According to r2SCAN, KGaSnSe4 [P2] has a magnetic moment of 0.00 μB/atom.
According to r2SCAN+rVV10, NaLaHf2O6 [R3, no. 146] has a formation energy of -3.56 eV/atom.
At the r2SCAN+rVV10 level, Ca2Y2Sb2O [I4/mmm, no. 139] shows a bulk modulus of 72 GPa.
According to rev-vdW-DF2, LuSCl [Pmmn] has a formation energy of -2.25 eV/atom.
According to r2SCAN+U+rVV10, CrSbO4 [P-421m] has a magnetic moment of 0.00 μB/atom.
According to PBEsol, LiPd2 [Fd-3m, no. 227] has a computed band gap of 0.00 eV.
According to r2SCAN, EuZrN2 [Fd-3m, no. 227] has a largest atomic moment of 6.44 μB, a magnetisation of 1.41 T, a size of the spin polarisation at Fermi level of 77 % and a lead of parallel spins over the best other order of 15 meV per magnetic atom.
At the r2SCAN+U level, V2MoO6 [P21/c, no. 14] shows a largest atomic moment of 1.03 μB, a magnetisation of 0.50 T and a lead of parallel spins over the best other order of 10.8 meV per magnetic atom.
According to PBE, LiVMoO6 [Cc, no. 9] has a formation energy of -2.14 eV/atom.
According to r2SCAN+D4, YNbSe2Br5 [F222, no. 22] has a computed least direct gap of 1.51 eV.
At the r2SCAN level, LuHfCo6B4 [P6/mmm, no. 191] shows a formation energy of -0.46 eV/atom.
At the HSE06 level, NbS2Br2 [C2/m] shows a computed band gap of 2.34 eV.
At the r2SCAN+U level, Na2VIO7 [P-1, no. 2] shows a formation energy of -1.52 eV/atom.
According to PBE, hafnium carbodiimide [Pn-3m, no. 224] has a density of 2.05 g/cm³, an energy above competing phases of 118 meV/atom and a cohesive energy of 6.59 eV/atom.
According to r2SCAN, HfS2 [P-3m1] has a density of 5.70 g/cm³, an energy above competing phases of -96 meV/atom and a cohesive energy of 5.89 eV/atom. Measurements on it find a density of 6.03 g/cm³.
At the HSE06 level, Tl2LuYO4 [P3m1, no. 156] shows a computed band gap of 2.59 eV.
According to r2SCAN+U, KV3O6 [P1] has a computed least direct gap of 0.48 eV.
At the r2SCAN+U level, titanium(II) chloride [P-3m1, no. 164] shows a magnetic moment of 0.00 μB/atom.
At the r2SCAN+U level, RbFe2O4 [C2/m, no. 12] shows a largest atomic moment of 3.97 μB, a magnetisation of 0.00 T, a size of the spin polarisation at Fermi level of 100 % and a lead of parallel spins over the best other order of -47 meV per magnetic atom.
According to PBE, HoAsS [Pnma, no. 62] has a shear modulus of 58 GPa and a Young's modulus of 141 GPa.
According to r2SCAN, Ti4Ni3Cu [Pmm2, no. 25] has a volume of 13.5 Å³/atom.
At the PBE level, NiMn2F6 [P-31m] shows a volume of 12.4 Å³/atom.
At the r2SCAN+rVV10 level, Ba3InB9O18 [P63/m, no. 176] shows a volume of 11.6 Å³/atom.
According to PBE, MnCoRhGe [F-43m, no. 216] has a largest atomic moment of 3.32 μB, a magnetisation of 1.12 T, a size of the spin polarisation at Fermi level of 96 % and a lead of parallel spins over the best other order of 95 meV per magnetic atom. When MnCoRhGe (F-43m) is measured, the saturation moment per atom is 1.225 μB (LiMgPdSn-type (Y-type) cubic Heusler, 5 K, vibrating sample magnetometry up to 50 kOe).